Computed values

At the PET-OMAD-S (machine-learned potential) level, MgNiP (P4/nmm) shows an elastic stiffness constant C44 of 58.83 GPa, a ν (Hill average) of 0.297, a polycrystalline P-wave velocity of 6.156 km s⁻¹, an aggregate shear-wave velocity VS of 3.308 km s⁻¹ and a θD from elastic constants of 457.1 K.

At the r²SCAN level, InZn₂ (C2/m) shows a formation energy of 0.12 eV per atom.

At the SCAN level, TaNb₃ (P2/m) (keeping the TaMo₃ lattice) shows a DOS within ~0.2 eV of EF of 1.276 states/eV per atom.

According to GGA-PBEsol, MnCu₄In (F4̄3m) (uniaxial strain ε = +3% along [110]) has a lowest optical-branch frequency at the BZ center (negative for an imaginary mode) of 72.59 cm⁻¹.

According to SevenNet-l3i5 (machine-learned potential), K₂PBr₅ (I4mm) (remark: without LO-TO splitting) has a top zone-centre optical mode of 360 cm⁻¹.

According to mBEEF, LiAu₂Sn (Fm3̄m) has an atomic volume of 17.4 Å^3/atom.

According to AM05, Ag2MgGeSeTe3 (Cm) (remark: doubtful: it includes the strain energy of another functional's geometry) has a formation energy of -0.26 eV per atom.

According to r²SCAN, Ti₄S₃O₃ (C2) (remark: doubtful) has an atomic volume of 14.7 Å^3/atom.

According to r²SCAN, Ru₂Ni (C2/c) (remark: doubtful) has an intraband plasma frequency ωp (isotropic average) of 3.905 eV.

At the rVV10 level, ZnBiI (Cmcm) (uniaxial strain ε = +0.8% along [001]) (remark: without LO-TO splitting) shows a top zone-centre optical mode of 175 cm⁻¹.

According to GGA-PBEsol, half-Heusler LiZnP (under 6 GPa pressure) has an atomic volume of 14.1 Å^3/atom. When LiZnP (F-43m) at ambient pressure is measured, the volume is 16.08 Å³/atom (diffraction).

According to evGW0@r2SCAN, BaSrSb₂O₄Cl₂ (Amm2) has a calculated energy band gap of 4.88 eV.

At the HSE level, Ba2SrAs2 (P-3m1) shows a lowest optical-branch frequency at the BZ center (negative for an imaginary mode) of 70.86 cm⁻¹.

At the HSE level, RbAgS (P4/nmm) shows a calculated smallest valence-to-conduction band gap at the same k-point of 1.632 eV.

According to r2SCANh, GdGaO₃ (R3̄c) has a maximum local spin moment of 6.785 μ_B.

At the DFT-LDA level, AgHg₂GaTe₄ (I4̄2m) shows an atomic volume of 31.6 Å^3/atom.

At the r2SCAN+rVV10 level, CoTeI (Pmmn) (+2.4% [100] uniaxial strain, lateral dimensions fixed) shows a mean distance to the closest neighbouring atom of 2.570 angstrom, a d_min(I–first shell) of 2.612 angstrom and a longest I bond length in the first coordination shell of 2.612 angstrom.

At the PBEsol+D3(BJ) level, Cd₂ZnSe₃ (I4̄m2) (under 3 GPa pressure) shows a calculated energy band gap of 0.67 eV. In experiments on Cd2ZnSe3 (alloy, P63mc) at ambient pressure, the band gap is 1.99 eV (295 K, photoluminescence).

According to PET-OMAD-S+D3(BJ) (machine-learned potential), AgAlS₂ (P3m1) (-0.8% (112̄0) biaxial strain) has an atomic volume of 17.1 Å^3/atom. When unstrained AgAlS2 (P3m1) is measured, the volume is 18.14 Å³/atom (diffraction).

According to vdW-DF3-opt1, Nb₃W₂V (P4/mmm) has an atomic volume of 16.2 Å^3/atom.

At the HSE level, TiCu (Pmma) (remark: doubtful: it relaxed to a cell whose proportions differ from the given one's by over 8%) shows a formation energy of -0.07 eV per atom. Measurements on TiCu (P4/nmm) find a formation enthalpy of -22.2 kJ/mol, or -0.115 eV/atom (powder, calorimetry).

According to GGA-PBEsol, ScAu2Ga (Fm-3m) has an elastic stiffness constant C44 of 34.10 GPa, an intraband plasma frequency ωp (isotropic average) of 6.301 eV, an orientation-averaged ρλ product of 10.32 10⁻¹⁶ Ω m² and a ν (Hill average) of 0.440.

According to HSE, CuAlSTe (Cc) (+2% (001) biaxial strain) has a calculated smallest valence-to-conduction band gap at the same k-point of 2.405 eV.

According to HSE, WAu (Cmme) has an atomic volume of 16.6 Å^3/atom.

At the rVV10 level, CuC2N2O2 (P-1) (remark: not the ground state) shows an atomic volume of 12.9 Å^3/atom.

According to PBEsol+D3, Na2HgO2 (I4/mmm) (-0.5% uniaxial strain along [100]) has an atomic volume of 14.6 Å^3/atom. When unstrained Na2HgO2 (I4/mmm) is measured, the volume is 15.49 Å³/atom (diffraction).

At the rVV10 level, TlPN2 (Fd-3m) shows a CBM effective mass of 0.25 m_0.

According to HSE, Pt4Ag (C2/m) has a calculated energy band gap of 0.00 eV.

According to rMS-RPBEl, B11 TiAg (remark: doubtful) has a DOS within ~0.2 eV of EF of 0.461 states/eV per atom and a Fermi-surface average of vF of 2.834 10⁵ m/s.

At the GGA-PBEsol level, MgAg2TiSe4 (I-4) shows an elastic stiffness constant C13 of 50.49 GPa, an elastic stiffness constant C33 of 63.08 GPa, an elastic stiffness constant C44 of 11.20 GPa, a ν (Hill average) of 0.417, a polycrystalline P-wave velocity of 3.712 km s⁻¹ and an aggregate shear-wave velocity VS of 1.402 km s⁻¹.

At the r²SCAN level, Sr₃AsSb (Pmmn) shows a calculated energy band gap of 1.22 eV.

According to HSE, RhIn₂ (P4/mmm) has an atomic volume of 21.0 Å^3/atom.